monoclinic NbVO₄ (P2₁, no. 4), magnetic moments reversed on every other (001) plane
functional: AM05
remark: doubtful
cell volume per atom: 11 Å3/atom

orthorhombic SnTiPb₂O₆ (Pmm2, no. 25)
functional: HSE06
calculated electronic band gap: 3.2 eV

tetragonal CoRuSi₂ (P4/mmm, no. 123), +3% biaxial strain parallel to (001)
functional: PBEsol
cell volume per atom: 12 Å3/atom

monoclinic LiTaO₃ (lithium tantalate) (C2/c, no. 15)
functional: revPBE
cell volume per atom: 13 Å3/atom
experiment: LiTaO3 (R3c): volume 10.56 Å³/atom (diffraction)

orthorhombic ZrHfN₂ (Pmmn, no. 59), +1% biaxial strain parallel to (001)
functional: SCAN
remark: doubtful
average DOS within approximately ±0.2 eV of the Fermi level: 0.264 states/eV per atom

hexagonal CO₂ (carbon dioxide) (P6₂22, no. 180)
functional: LDA
electron effective mass m*: 1.15 m0

B20 nickel monosilicide
functional: PET-OMAD-S (machine-learned potential)
min. optical phonon freq. at Γ (imag. as negative): 116.9 cm-1

tetragonal Ni₃Co₂Fe₃ (P4̄m2, no. 115)
functional: r²SCAN
total magnetic moment per atom: 1.7 μB per atom

tetragonal AlSc₅Y₂N₈ (P4/mmm, no. 123)
functional: PET-MAD-S 1.6 (machine-learned potential)
cell volume per atom: 12 Å3/atom

hexagonal TaMoN₂ (P6̄m2, no. 187)
functional: LDA
average DOS within approximately ±0.2 eV of the Fermi level: 0.547 states/eV per atom
average Fermi velocity: 3.382 10⁵ m/s

cubic FeMn (Pm3̄m, no. 221), -1.5% axial strain in the [111] direction
functional: PBEsol
calculated electronic band gap: 0.0 eV

tetragonal PbGe₄ (I4̄m2, no. 119), +2.4% biaxial strain parallel to (001)
functional: optB88-vdW
cell volume per atom: 29 Å3/atom

monoclinic Al₂InSc₃N₆ (C2, no. 5), -3% axial strain in the [001] direction
functional: r²SCAN
directionally averaged hole effective mass (harmonic mean): 0.530 m0
strain energy E_s: 12.51 meV per atom
uniaxial stress (tension positive): -12.64 GPa

orthorhombic Ni₃CoSi₂ (Pmc2₁, no. 26), shear strain of +1.5% between the [100] and [010] directions
functional: SCAN
average DOS within approximately ±0.4 eV of the Fermi level: 0.487 states/eV per atom

Sc2Ge2Se5, sheet, +1% biaxial strain in its plane
functional: HSE06
calculated minimum direct band gap: 1.206 eV

TiZr2SiO8 (I-4)
functional: SevenNet-0 (machine-learned potential)
Hill shear modulus: 47.74 GPa
Hill-averaged Young's modulus: 132.5 GPa
elastic modulus C11: 315.1 GPa
elastic modulus C12: 185.2 GPa
elastic modulus C13: 124.3 GPa
elastic modulus C33: 288.8 GPa

trigonal Ga₄TeSeS₂ (P3m1, no. 156)
functional: HSE06@PBE
calculated minimum direct band gap: 0.858 eV

TiVSi4 (F222), -1% biaxial strain in the (100) plane
functional: r²SCAN
cell volume per atom: 13 Å3/atom

MgHgW2O8 (P2)
functional: HSE06@PBE
calculated electronic band gap: 4.0 eV

trigonal NbTi₅N₆ (P3̄m1, no. 164), +2.25% axial strain in the [11̄00] direction
functional: r²SCAN
calculated electronic band gap: 0.0 eV

KCaBr2I (Pmma)
functional: PBE
remark: doubtful
directionally averaged hole effective mass (harmonic mean): 1.051 m0

α-Ga2O3 (R-3c), +2.4% uniaxial strain along [11-20]
functional: HSE06@PBE
calculated minimum direct band gap: 4.395 eV
experiment: unstrained Ga2O3 (α (corundum), R-3c): smallest direct gap 5.3 eV

orthorhombic Ni₃TaTi₂Ge₃ (Amm2, no. 38)
functional: PET-OMat-S (machine-learned potential)
Hill shear modulus: 68.16 GPa
Hill-averaged Young's modulus: 179.4 GPa
Poisson's ratio ν_H in the Hill approximation: 0.316
longitudinal wave velocity of the polycrystalline aggregate: 5.380 km/s
isotropic aggregate V_S: 2.789 km/s
Debye characteristic temperature from elastic data: 384.5 K

monoclinic GeSi₂O₆ (C2, no. 5)
functional: PBE
remark: doubtful
directionally averaged hole effective mass (harmonic mean): 3.278 m0

tetragonal TiSnBa₂O₆ (P4/mmm, no. 123), +0.5% biaxial strain parallel to (110)
functional: PBEsol
unit-cell parameter a: 4.060 angstrom
lattice parameter c: 8.116 angstrom
crystallographic density D_x: 6.667 g/cc
average nearest-neighbour interatomic distance: 2.165 angstrom
minimum first-shell coordination distance d_min of Ba: 2.824 angstrom
distance from Ba to its farthest first-shell neighbor: 2.917 angstrom

hexagonal NbPBr (P6̄m2, no. 187), -1.5% (0001) biaxial strain, out-of-plane dimension fixed
functional: PBE+D3(BJ)
average nearest-neighbour interatomic distance: 2.542 angstrom
minimum first-shell coordination distance d_min of Nb: 2.434 angstrom
distance from Nb to its farthest first-shell neighbor: 2.675 angstrom

Cu2ZnHfO4 (P-3m1)
functional: MACE-MPA-0 (machine-learned potential)
Hill shear modulus: 17.58 GPa
Hill-averaged Young's modulus: 50.63 GPa
elastic modulus C11: 182.9 GPa
elastic modulus C12: 90.39 GPa
elastic modulus C13: 120.8 GPa
elastic modulus C33: 299.6 GPa

monoclinic Ag₅LaBa₂S₆ (C2/m, no. 12), -2.4% biaxial strain parallel to (001)
functional: HSE06@PBE
calculated minimum direct band gap: 2.439 eV

orthorhombic Pb₄S₃Se (Cmmm, no. 65), +1.5% biaxial strain parallel to (001)
functional: PET-OMat-S (machine-learned potential)
remark: without LO-TO splitting
highest phonon wavenumber at q = 0 (without LO–TO splitting): 209 cm-1

tetragonal TiSrN₂ (P4/nmm, no. 129), under 20 GPa
functional: HSE06
calculated minimum direct band gap: 1.663 eV
experiment: TiSrN2 (P4/nmm) at ambient pressure: band gap 1.63 eV (polycrystal, optical absorption edge)

tetragonal Hf₂CaBaO₆ (P4/mmm, no. 123), lattice parameters set to SrCaHf₂O₆ values
functional: B3LYP
calculated minimum direct band gap: 5.661 eV

orthorhombic HgMg₃Se₂Te₂ (Pmmm, no. 47)
functional: MS2
cell volume per atom: 24 Å3/atom